DFT results

Calculations on Sn₂GeSeTe₂ (P3m1, No. 156) (+0.5% biaxial strain parallel to (0001)) with PBEsol yield a unit-cell parameter a of 4.284 Å, a lattice parameter c of 10.58 Å, a volumetric mass density of 6.364 g/cc, an avg. NN distance r_NN of 2.937 Å, a minimum first-shell distance around Te of 2.892 Å and a longest Te bond length in the first coordination shell of 3.232 Å.
With PBE0, we obtain for Pb₂HfTiO₆ (Fm3̄m, No. 225) (remark: doubtful: the step to a band edge, which was taken from another method's bands, may not hold here) a calculated bandgap of 4.60 eV.
With r2SCAN, we obtain for ordered Ge₀.₂₅Si₀.₇₅O₂ (C2, No. 5) (+1.2% biaxial strain parallel to (001)) an effective mass of electrons of 0.59 m0.
Calculations on MnCo₃Ni (R3m, No. 160) with MEAM (force field) yield a C44 of 64.98 GPa, a ν_H of 0.321, a polycrystalline longitudinal elastic wave velocity v_l of 5.796 km s⁻¹, an isotropic aggregate V_S of 2.974 km s⁻¹ and a Debye temperature (elastic) of 442.7 K.
With PBE, we obtain for rock-salt RbI (Fm-3m) (at 1 GPa) an average volume per atom of 48.2 Å^3/atom. Experimentally, RbI (Fm-3m) at ambient pressure has a volume of 49.21 Å³/atom (diffraction).
With r2SCAN, we obtain for cubic perovskite CsCdF₃ (+1% biaxial strain parallel to (001)) (remark: doubtful) a hole effective mass m_h* harmonically averaged over directions of 1.012 m0.
With PBE+D3(BJ), we obtain for Ga₄GeSe₈ (C2/m, No. 12) (remark: doubtful: the gap is so narrow that the bands may be crossed or inverted) a calculated E_g^dir of 0.250 eV.
With LDA+U, we obtain for Ni2OSI2 (Pmm2) an electronic density of states near the Fermi level (within about 0.2 eV) of 0.561 states/eV per atom.
With PBEsol, we obtain for Sr2MnO4 (I4/mmm) (+2% uniaxial strain along [110], other dimensions held) a net spin moment of 0.00 μ_B/atom.
With SevenNet-l3i5 (machine-learned potential), we obtain for Sc₂InGaS₆ (Cm, No. 8) an average volume per atom of 22.3 Å^3/atom.
With PBEsol, we obtain for a sheet of MoTe2 (-0.8% uniaxial strain in its plane, at right angles to a shortest lattice vector) a minimum optical phonon frequency ω_min at the Γ point (imaginary modes negative) of 117.8 cm^-1.
Calculations on ZrSnAs2I2 (P2/m) with PBE+D3(BJ) yield a unit-cell parameter a of 6.600 Å, a b lattice parameter of 3.899 Å, a lattice parameter c of 6.893 Å, a volumetric mass density of 5.744 g/cc, an avg. NN distance r_NN of 2.748 Å and a β (conventional cell) of 91.22 deg.
With r2SCAN, we obtain for GaP a ν_H of 0.236, an empirical Vickers hardness estimate of 8.672 GPa, a polycrystalline longitudinal elastic wave velocity v_l of 6.338 km s⁻¹, an isotropic aggregate V_S of 3.727 km s⁻¹ and a Debye temperature (elastic) of 451.4 K. Experimentally, GaP (F-43m) has a Poisson's ratio of 0.307 (zincblende), a Vickers hardness of 940 kgf/mm² (sphalerite, 50 g load, square pyramid), a longitudinal speed of sound of 6.32 km/s (298 K), a transverse speed of sound of 3.75 km/s and a Debye temperature of 435 K.
With PET-OMAD-S (machine-learned potential), we obtain for AgCuAl₃ (Cm, No. 8) (+1.6% axial strain in the [100] direction) an average volume per atom of 15.1 Å^3/atom.
With LDA, we obtain for Pb₃Si (P6̄m2, No. 187) (remark: doubtful: it includes the strain energy of another functional's geometry) a ΔH_f of 0.31 eV/atom.
Calculations on Pb₆Sn₂Se₃Te₅ (Amm2, No. 38) with PET-OMat-S (machine-learned potential) (remark: without LO-TO splitting) yield a maximum zone-center phonon frequency (no LO-TO splitting) of 125 cm^-1.